Simulation summary

SCAN predicts that C15 LaPt2 (Fd-3m) has a unit cell dimension a of 7.753 Å. Measurements on it find a = 7.781 Å (diffraction).
r2SCAN+D3 predicts that BaN6 (P2_1/m, no. 11) (remark: of the electrons alone, at long wavelengths) has an index of refraction (n) of 1.72 and an optical anisotropy Δn of 0.313.
r2SCAN+U, Reuss's bound at 300 K gives BaMnF4 (Cmc21) a B0 of 52 GPa.
PBE+D3 gives Ta2Ba3Se9 (P2_1/c, no. 14) a unit cell dimension a of 7.293 Å, a unit-cell parameter b of 12.309 Å, a length of lattice vector c of 17.496 Å and a β of 97.41 °. In the lab, Ta2Ba3Se9 (P21/c) shows a = 7.358, b = 12.374, c = 17.593 Å (monoclinic Ba3TM2Se9 type, 273 K, single-crystal XRD, on the paper's own axes).
r2SCAN, corrected for spin-orbit coupling gives CdCl2-type NiI2 (R-3m) an E_form of -0.33 eV per atom. As measured, it has a formation enthalpy of -86 kJ/mol (298 K).
r2SCAN+D3 gives monoclinic Cu2GeS3 (Cc) a B0 of 86 GPa.
rVV10 predicts that GaTlTe2 (I4/mcm, no. 140) has an E_form of -0.35 eV per atom.
revTPSS gives monoclinic CuF2 an average volume per atom of 11.8 Å³ per atom. Experimentally, CuF2 (P21/c) has a volume of 11.57 Å³/atom (diffraction).
r2SCAN0 gives CsCl-type CoTi an isotropic shear modulus of 115 GPa, a tensile modulus (isotropic) of 276 GPa, a Poisson's ratio of a randomly oriented polycrystal of 0.198, an elastic stiffness c11 of 290 GPa, an elastic stiffness c12 of 83.3 GPa and an elastic stiffness c13 of 83.3 GPa. In the lab, it shows a shear modulus of 54 GPa, a Young's modulus of 143 GPa, a C11 of 203 GPa (rectangular parallelepiped resonance) and a C12 of 129 GPa (rectangular parallelepiped resonance).
B3LYP predicts that Ba4Ru3O10 (Cmce) (remark: in its own antiferromagnetic order) has a magnetization M of 0.00 μ_B/atom.
r2SCAN+rVV10, corrected for spin-orbit coupling predicts that C15 Ir2Y (Fd-3m, no. 227) has an E_form of -0.86 eV per atom. Experimentally, Ir2Y (Fd-3m) has a formation enthalpy of -178.2 kJ/mol (powder, direct synthesis calorimetry at 1473 K).
revTPSS gives antifluorite Be2B (Fm-3m) a B0 of 148 GPa. Experiment gives Be2B (Fm-3m) a bulk modulus of 126 GPa (ceramic, ultrasonic velocity).
r2SCAN0 predicts that InBiBa2Se5 (Cmc2_1, no. 36) has a calculated minimum direct band gap of 3.07 eV.
rVV10 gives full-Heusler SnTiNi2 an E_form of -0.39 eV per atom. In experiments on SnTiNi2 (Fm-3m), the formation enthalpy is -187 kJ/mol, or -0.485 eV/atom (298 K, direct reaction calorimetry).
vdW-DF3-opt2 predicts that CaF2 (Fm-3m, no. 225) has a B0 of 86 GPa. In the lab, it shows a bulk modulus of 81 GPa (fluorite, isothermal, zero pressure).
revTPSS predicts that beta-K2SO4-type Ba2SiO4 has an E_form of -3.06 eV per atom. When it is measured, the formation enthalpy is -3.401 eV/atom (298 K, calorimetry).
HSEsol predicts that VLaI5O16 (P2_1/c, no. 14) has an average volume per atom of 14.9 Å³ per atom. In experiments on it, the volume is 15.52 Å³/atom (293 K, diffraction).
r2SCAN-L gives C15 Pt2Nd a unit cell dimension a of 7.809 Å. As measured, it has a = 7.694 Å (C15 Cu2Mg type).
PBE0 predicts that inverse spinel Ga2CoO4 (Imma, no. 74) (structure from r2SCAN with a Hubbard U correction) has a calculated band gap of 3.35 eV. Experimentally, Ga2CoO4 (spinel, Fd-3m) has an optical gap of 3.55 eV (single crystal, pseudo-direct, optical absorption).
revTPSS predicts that argyrodite-type Ag7AsS6 has an E_form of 0.01 eV per atom. Experimentally, it has a formation enthalpy of -201.9 kJ/mol (powder, 298 K, EMF with solid electrolyte).
DFT (PBEsol) gives YB4 (P4/mbm, no. 127) a length of lattice vector c of 3.991 Å. When it is measured, a = 7.098, c = 4.018 Å (UB4 type, 298 K).
rVV10 predicts that Rb3Sb2Br9 (P-3m1, no. 164) has a unit cell dimension a of 7.778 Å and a length of lattice vector c of 9.696 Å. As measured, Rb3Sb2Br9 (P-3m1) has a = 7.939, c = 9.718 Å (diffraction).
SCAN gives CsTmCdTe3 (Cmcm) an average volume per atom of 37.2 Å³ per atom. In experiments on it, the volume is 36.54 Å³/atom (293 K, diffraction).
revTPSS gives L12 AlZr3 an average volume per atom of 20.6 Å³ per atom. In the lab, it shows a volume of 21.18 Å³/atom (diffraction).
PBE0 gives anti-ReO3 Cu3N (geometry optimized with r2SCAN) a calculated band gap of 1.47 eV. In experiments on it, the optical gap is 1.92 eV (anti-ReO3, UV-vis absorption).
r2SCANh gives cubic TlI (remark: without LO-TO splitting) a highest-frequency Γ mode without LO–TO splitting of 25 cm-1. Experimentally, it has a zone-centre TO phonon of 52 cm⁻¹ (CsCl type).
HSE06+D3 predicts that Ir2S3 (Pbcn, no. 60) has an E_form of -0.63 eV per atom. Experimentally, it has a formation enthalpy of -56 kcal/mol (298 K).
DFT (PBEsol) gives cubic Laves phase V2Zr a V spin magnetic moment ms of 0.00 Bohr magnetons.
optB86b-vdW gives K2MgC2O6 (R-3m, no. 166) a unit cell dimension a of 5.178 Å and a length of lattice vector c of 17.056 Å. Measurements on K2MgC2O6 (R-3m) find a = 5.155, c = 17.31 Å (298 K, synchrotron powder XRD).
RPBE gives orthorhombic Fe7C3 (Pnma, no. 62) an average volume per atom of 9.3 Å³ per atom. Measurements on it find a volume of 9.31 Å³/atom (diffraction).
r2SCAN+rVV10 gives zinc-blende BeSe (F-43m) an E_form of -0.94 eV per atom.
SCAN predicts that Ru2Ge3 (P-4c2, no. 116) has a unit cell dimension a of 5.703 Å and a length of lattice vector c of 9.217 Å. In experiments on it, a = 5.709 Å (tetragonal Ru2Si3 type, x-ray diffraction).